Computed values

- L10 MnNi: RPA@PBEsol (remark: doubtful: it includes the strain energy of another functional's geometry) enthalpy of formation -0.2 eV/atom
- In3GaP2Sb2 (Cm): HSE06 enthalpy of formation -0.2 eV/atom
- Hf2InAl (I-4m2): SCAN V/N 20 A^3/atom
- CGe13 (I-4m2): r2SCAN lowest optical-branch frequency at the BZ center (negative for an imaginary mode) 52.35 cm^-1, mean phonon thermal conductivity κ_ph at a temperature of 300 K 16.90 W m-1 K-1, in-plane (⊥ c) lattice thermal conductivity at 300 K 19.22 W m-1 K-1, directionally averaged lattice thermal conductivity at 300 K without isotope scattering 18.30 W m-1 K-1
- Ti2Si3 (Fdd2): HSE06 (remark: doubtful: it includes the strain energy of another functional's geometry) enthalpy of formation -0.5 eV/atom
- Ti2PdAl3 (R-3m): HSE06 enthalpy of formation -0.7 eV/atom
- Mo3PdSe8 (R-3): SevenNet-l3i5 (machine-learned potential) isotropic shear modulus μ (Hill approximation) 33.31 GPa, Hill-averaged Young's modulus 91.26 GPa, maximum phonon frequency at Γ (simulation cell) 212.0 cm^-1, mixing enthalpy with respect to Pbca PdSe2 and Pbca MoSe2 -19.41 meV per atom, ν_H 0.370, isotropic aggregate V_P 4.792 km s⁻¹
- Zr2AlSiGe (Imm2): r2SCAN (remark: without LO-TO splitting) highest Γ-point phonon frequency 414 cm^-1
- Hf2TiC3 (I4/mmm): r2SCAN D_calc 10.35 g/cm³, avg. NN distance r_NN 2.222 Å, a 3.223 Å, lattice parameter c 13.61 Å, ⟨d⟩ from the Ti site to its 6 NNs 2.257 Å
- RbMgCuSe2 (Cmme): HSE06 (remark: doubtful: it includes the strain energy of another functional's geometry) enthalpy of formation -1.1 eV/atom
- Ge2S3Se (Pm), -1% biaxial strain in the (100) plane: rVV10 calculated bandgap 0.0 eV
- ZrPt3B (Pm-3m): GAM enthalpy of formation -0.4 eV/atom
- SrYCuS3 (Cmcm): PBEsol enthalpy of formation -1.8 eV/atom
- LiBC (P-6m2): r2SCAN (remark: without LO-TO splitting) highest Γ-point phonon frequency 1187 cm^-1 [observed: LiBC (hexagonal, ordered B-C layers, P63/mmc): highest zone-centre phonon = 1180 cm⁻¹ (infrared reflectivity)]
- Al3PAs2 (I-4m2): PBEsol+D3(BJ) hole effective mass m_h* harmonically averaged over directions 0.276 m0, isotropic shear modulus μ (Hill approximation) 41.39 GPa, Hill-averaged Young's modulus 106.2 GPa, C11 145.8 GPa, C12 36.16 GPa
- Cd3Nb2O8 (C2/m): r²SCAN+D3(BJ)-ATM hole effective mass m_h* harmonically averaged over directions 2.034 m0
- Sc2N (P-3m1): r2SCAN enthalpy of formation -1.4 eV/atom
- MgGa2 (P6/mmm): optB88-vdW V/N 19 A^3/atom [observed: MgGa2 (P63/mmc): volume = 19.01 Å³/atom (diffraction)]
- TiNbMoAl (P4mm): r2SCAN phonon-induced electrical resistivity parallel to the basal plane at 300 K 27.68 μΩ·cm, c-axis resistivity due to electron-phonon scattering at 300 K 36.76 μΩ·cm, electron-phonon mass enhancement parameter λ 0.216, electron MFP at 300 K 9.169 nm
- VRh2Ga (Fm-3m): PET-OMat-S (machine-learned potential) (remark: doubtful: the cell is unstable against strain in DFT) C11 141.7 GPa, C12 234.5 GPa, C44 87.79 GPa
- In5AlAs6 (P3m1), -1.5% strain applied along the [1-100] axis: r2SCAN V/N 27 A^3/atom
- TiIr (Pm-3m): MACE-MPA-0 (machine-learned potential) enthalpy of formation -0.8 eV/atom
- WTi3N4 (Cmm2): PBEsol mean density of states in a window of roughly ±0.2 eV centred on E_F 0.550 states/eV per atom, isotropic shear modulus μ (Hill approximation) 207.2 GPa, Hill-averaged Young's modulus 508.5 GPa, ν_H 0.227, isotropic aggregate V_P 8.401 km s⁻¹, transverse acoustic velocity v_T in polycrystalline form 4.994 km s⁻¹
- Sr2Zn2Al (Immm): PBEsol bulk resistivity at room temperature 38 μΩ·cm